First-principles data

## post-perovskite CaO3Ru
DFT (r2SCAN) results
magnetization M: 0.00 μB per atom

## Y2VCo16 (space group R3m)
DFT (r2SCAN) results
E_form: -0.07 eV per atom

## Ag3AuSeS (space group I213)
DFT (r2SCAN) results
splitting of the top two valence bands: 0.00 eV

## CaF10Fe2 (space group Pc)
r²SCAN+U results
K/G: 1.66
longitudinal sound velocity: 3.60 km/s
transverse sound velocity: 2.08 km/s
average sound velocity: 2.31 km/s
Θ_D: 283 K
minimum lattice thermal conductivity: 0.73 W/m-K

## IrNiRuTi (space group Pmmm)
DFT (r2SCAN) results
reflectivity at 450 nm: 67 %
reflectivity at 550 nm: 67 %
reflectivity at 633 nm: 62 %
reflectivity at 650 nm: 62 %

## K2Se6Sm2U (space group C2/m)
r²SCAN+rVV10 results
absolute local spin moment on U with SOC included and 4f moments omitted: 1.88 μ_B

## Br12GePu7 (space group R-3)
r²SCAN+U results
Ge-site μ_spin magnitude (incl. SOC): 0.18 μ_B
total spin moment (SOC included): 39.02 μB per formula unit

## IrTe2 (space group C2)
r²SCAN+rVV10 results
calculated band gap E_g: 0.00 eV
experiment: IrTe2 (C2/m): band gap = 0 eV (a metal, no gap)

## Ga2Pt2Sc (space group P21/m)
DFT (r2SCAN) results
reflectivity at 450 nm: 49 %
reflectivity at 550 nm: 48 %
reflectivity at 633 nm: 46 %
reflectivity at 650 nm: 46 %

## F6Mn3S2Si (space group C2)
r²SCAN+U results
average Bader volume of Mn: 12.5 Å³
average Bader volume of Si: 2.3 Å³
average Bader volume of S: 27.7 Å³
average Bader volume of F: 12.5 Å³

## KGaSi3O8 (space group P-1)
DFT (r2SCAN) results
hole effective mass at 3° from [111]: 2.7 m₀
hole effective mass at 7° from [10−1]: 31 m₀

## PdRh4Ru (space group P4/mmm)
DFT (r2SCAN) results
interband ε_2 at 3 eV: 16
interband ε_2 at 5 eV: 3.8

## CaLa3Rh (space group Pm-3m)
DFT (r2SCAN) results
shortest La–Rh bond length: 2.86 Å
shortest Ca–La bond length: 4.04 Å

## C15H14F2N2Si (space group P-1)
r²SCAN+rVV10 results
EFG tensor eigenvalue V_zz for Si: -5.98 ×10²¹ V/m²
asymmetry parameter η of the Si EFG tensor: 0.93

## CaSn2Zn2 (space group C2/m)
DFT (r2SCAN) results
position of the reflectivity dip: 550 nm
reflectance at the local minimum of the reflection spectrum: 58 %

## CuIr4P3Y2 (space group P-4m2)
DFT (r2SCAN) results
shortest Ir–P bond length: 2.24 Å
shortest Ir–Cu bond length: 2.41 Å
shortest Y–Ir bond length: 3.05 Å